Computed values

[PET-OMAD-S+D3(BJ) (machine-learned potential)] Sn3SiS2Se6 (space group P-3m1, #164) (remark: without LO-TO splitting): highest Γ-point phonon frequency = 419 1/cm
[PET-OMat-S (machine-learned potential)] Ti2V2Si3Ge (space group Pmmm, #47): B0 = 142 GPa
[GGA-PBEsol] rutile-type palladium(II) fluoride: mass density = 5.913 g/cm³, average distance from each atom to its closest neighbor = 2.098 angstrom, cell parameter a = 4.842 angstrom, lattice parameter c = 3.460 angstrom, Pd-site bond length averaged over the 6 nearest neighbours = 2.152 angstrom; vs experiment: density = 5.76 g/cm³ (tetragonal, 298 K), a = 4.956, c = 3.389 Å (rutile, X-ray powder diffraction)
[HSE06@PBE] Cs4SnS4 (space group P-43m, #215), +0.75% uniaxial strain along [110]: calculated direct gap Eg,dir = 3.193 eV
[r2SCAN+rVV10] Sn2GeMgO4, sheet (remark: doubtful): electron affinity (EA) = 2.11 eV
[PBE+U] Rb2KMn2O4 (space group Cmcm, #63): cell volume per atom = 20.1 Å3/atom
[PBE+U] ScFeO3 (space group Cc, #9): max. atomic spin moment ms = 4.250 μ_B; vs experiment: ScFeO3 (R3c): ordered moment = 3.71 μB (for Fe, 5 K, neutron powder diffraction)
[rSCAN] Ge2SSe, freestanding sheet, on the lattice of Sn2SSe: calculated energy band gap = 1.65 eV
[rev-vdW-DF2] HfZrN (space group Cmmm, #65), at 4 GPa: density of states at the Fermi energy = 0.472 states/eV per atom
[GGA-PBEsol] Ta3NbO10 (space group Amm2, #38), -2.4% biaxial strain in the (001) plane: E(ε) − E(0) = 10.71 meV per atom, average of the two in-plane principal stresses (tension taken as positive) = -4.023 GPa
[GGA-PBEsol] Fe5NiO8 (space group R-3m) (remark: not the ground state; doubtful): DOS near EF (about ±0.4 eV) = 0.850 states/eV per atom, spin polarisation in the vicinity of the Fermi level = -18.48 %, max. atomic spin moment ms = 3.623 μ_B
[GGA-PBE] Hg3S2Se (space group P3m1), at 2 GPa: relative volume variation = -3.779 %
[PET-MAD-S 1.6+D3(BJ) (machine-learned potential)] half-Heusler TiPtGe (space group F-43m, #216), +1.6% biaxial strain in the (001) plane: cell volume per atom = 17.5 Å3/atom
[r2SCAN+rVV10] MgPbO2 (space group P4/nmm, #129): formation energy from the elements = -1.97 eV per atom
[GGA-PBEsol] EuZrO2Cl2 (space group P4mm, #99): cell volume per atom = 16.7 Å3/atom
[r²SCAN] RbBe3MnF9 (space group P-6c2, #188): magnetic moment per atom = 0.36 Bohr magnetons per atom
[GGA-PBEsol] Al2CuSn (space group C2/m, #12), at 0.5 GPa: cell volume per atom = 17.7 Å3/atom
[LDA] Sb2WO6 (space group Aea2, #41), -3% biaxial strain in the (001) plane (remark: doubtful: the k-points may have missed a band edge, or a crossing of bands): calculated direct gap Eg,dir = 1.216 eV; vs experiment: Sb2WO6 (P-1): band gap = 2.38 eV (nanostructure, UV-vis absorption edge of a suspension)
[GGA-PBEsol] Ti3MoAl8 (space group Imm2), -3% uniaxial strain along [100]: DOS near EF (about ±0.4 eV) = 0.549 states/eV per atom, E(ε) − E(0) = 5.159 meV per atom, σ_uniaxial (tensile > 0) = -3.806 GPa
[GGA-PBE] wurtzite SiGe, -3.6% uniaxial strain along [0001]: cell volume per atom = 21.5 Å3/atom
[LDA] manganese(II) iodide (space group P4/mmm, #123) (remark: not the ground state; doubtful: it includes the strain energy of another functional's geometry): formation energy from the elements = -0.02 eV per atom; vs experiment: MnI2 (P-3m1): formation enthalpy = -59 kcal/mol (298 K)
[EAM (force field)] Mo3Pt (space group Pm-3m, #221): cell volume per atom = 16.6 Å3/atom; vs experiment: Mo3Pt (Pm-3n): volume = 15.50 Å³/atom (diffraction)
[revPBE] FeCoPtNi (space group Pmmm, #47), +3.6% shear strain between [001] and [010]: magnetic moment per atom = 1.44 Bohr magnetons per atom; vs experiment: unstrained Fe0.25Co0.25Ni0.25Pt0.25 (alloy, Fm-3m): saturation moment per atom = 1.464 μB (magnetization isotherm at 50 K)
[vdW-DF-C09] TiTaSnSe6 (space group P3m1, #156), at 4 GPa: DOS near EF (about ±0.2 eV) = 0.344 states/eV per atom
[GGA-PBE] LiBaTiBiO6 (space group F-43m, #216), at 12 GPa: cell parameter a = 7.961 angstrom, mass density = 6.543 g/cm³, average distance from each atom to its closest neighbor = 2.116 angstrom, Li-site bond length averaged over the 12 nearest neighbours = 2.816 angstrom
[GGA-PBEsol] Mg2InGa3O8 (space group R-3m, #166), +1.6% biaxial strain in the (0001) plane: relative change in the (0001) interplanar spacing = -1.008 %
[SevenNet-l3i5+D3(BJ) (machine-learned potential)] SnGeSb4Se8 (space group P1, #1): B0 = 31 GPa
[PET-MAD-S 1.6 (machine-learned potential)] Na2In2S3 (space group C2/m) (remark: without LO-TO splitting): highest Γ-point phonon frequency = 332 1/cm
[vdW-DF-cx] NbWAl10 (space group P312): cell volume per atom = 15.7 Å3/atom
[HSE06@PBE] BaAl2HfO6 (space group P4/mmm, #123), at 6 GPa: calculated direct gap Eg,dir = 4.366 eV
[LDA (VWN)] CaMg2Bi2 (space group P-3m1, #164), +1.5% uniaxial strain along [0001]: harmonic mean of the directional hole effective masses = 0.088 m₀; vs experiment: unstrained CaMg2Bi2 (P-3m1): hole mass = 0.46 m_e (single crystal, density-of-states mass from room-temperature Seebeck and Hall data)
[GGA-PBE] HfTi3Si4 (space group Pm, #6), +3% biaxial strain in the (001) plane: calculated energy band gap = 0.00 eV